La3P2S in #71 by MACE-MPA-0 (machine-learned potential) -> mean atomic volume 27.0 Å³ per atom
Ge2Bi2Se5 in #160 by rev-vdW-DF2 -> mean atomic volume 27.7 Å³ per atom
SnZr3SSe7 in #156 by LDA -> mean atomic volume 23.3 Å³ per atom
RuNO2F6 in Cmmm, at 6 GPa by r2SCAN+D3(BJ) -> mean atomic volume 10.9 Å³ per atom
Ag2In in #63 by r²SCAN -> mean atomic volume 18.9 Å³ per atom
Fe2RhAu in C2/m by PBEsol -> mean atomic volume 13.5 Å³ per atom
YRh2Sn in I4/mmm by PET-MAD-S 1.6 (machine-learned potential) (remark: doubtful: it relaxed to a cell whose proportions differ from the given one's by over 8%) -> mean atomic volume 18.1 Å³ per atom
Sc4As3Sb in #65 by PET-OMAD-S (machine-learned potential) -> mean atomic volume 21.0 Å³ per atom
Ag2Al2STeSe2 in C2, -0.5% biaxial strain in the (001) plane by PET-OMAD-S (machine-learned potential) -> mean atomic volume 24.4 Å³ per atom
wurtzite cadmium telluride in #186, +3% biaxial strain in the (11-20) plane by SevenNet-l3i5 (machine-learned potential) -> mean atomic volume 37.5 Å³ per atom; vs experimental value: unstrained CdTe (F-43m): volume 34.01 Å³/atom (diffraction)
CaGaAlSe2S2 in #4, +0.8% biaxial strain in the (010) plane by LDA -> mean atomic volume 23.7 Å³ per atom
TaTi2Ru3 in #123 by PET-OMAD-S (machine-learned potential) -> mean atomic volume 14.6 Å³ per atom
Heusler HfAu2In by HSE06 -> mean atomic volume 19.2 Å³ per atom; vs experimental value: volume 17.28 Å³/atom (diffraction)
Ni2PtB3 in C2/m by PET-OMat-S (machine-learned potential) -> mean atomic volume 9.8 Å³ per atom
CuPN2 in #122, -1.6% biaxial strain in the (110) plane by LDA -> mean atomic volume 9.1 Å³ per atom
Fr2AgAu5S4 in #2 by r²SCAN -> mean atomic volume 31.0 Å³ per atom
InS in Pnnm by PET-OMAD-S (machine-learned potential) -> mean atomic volume 23.1 Å³ per atom; vs experimental value: volume 23.29 Å³/atom (diffraction)
MgZnO2 in #129, at 1.5 GPa by PBEsol+U -> mean atomic volume 9.5 Å³ per atom
Ti2S3Te in #156 by rVV10 -> mean atomic volume 21.6 Å³ per atom
Ni3Sn-type Ti3In by r²SCAN -> mean atomic volume 18.0 Å³ per atom
InGaAlP3 in #156, +0.5% biaxial strain in the (0001) plane by PBEsol -> mean atomic volume 22.1 Å³ per atom
Ba2RuH6 in #225 by PBEsol -> mean atomic volume 13.8 Å³ per atom
cubic perovskite barium zirconate by PBEsol -> mean atomic volume 14.6 Å³ per atom; vs experimental value: volume 14.73 Å³/atom (diffraction)
chalcopyrite CuInSe2 in I-42d, +1.6% biaxial strain in the (110) plane by r2SCAN0 -> mean atomic volume 24.8 Å³ per atom; vs experimental value: unstrained CuInSe2 (I-42d): volume 24.30 Å³/atom (293 K, diffraction)
Mg4ZnS5 in #166 by AM05 -> mean atomic volume 17.1 Å³ per atom
LaZr2Ga2 in Fmmm by r²SCAN -> mean atomic volume 23.7 Å³ per atom
Sc6SiGeC2 in #225, -0.8% biaxial strain in the (001) plane by r²SCAN -> mean atomic volume 17.1 Å³ per atom
KRbLaYTe4 in #10, -0.8% biaxial strain in the (001) plane by PBEsol -> mean atomic volume 36.7 Å³ per atom
Ta3Ga in #223 by PBEsol -> mean atomic volume 16.9 Å³ per atom
Na2LiSb in F-43m by r²SCAN -> mean atomic volume 23.0 Å³ per atom
Cd2AsI in #122, at 2 GPa by CAM-B3LYP -> mean atomic volume 32.8 Å³ per atom
Cr2AlB in #194, -1.6% uniaxial strain along [11-20] by r2SCAN+rVV10 -> mean atomic volume 11.1 Å³ per atom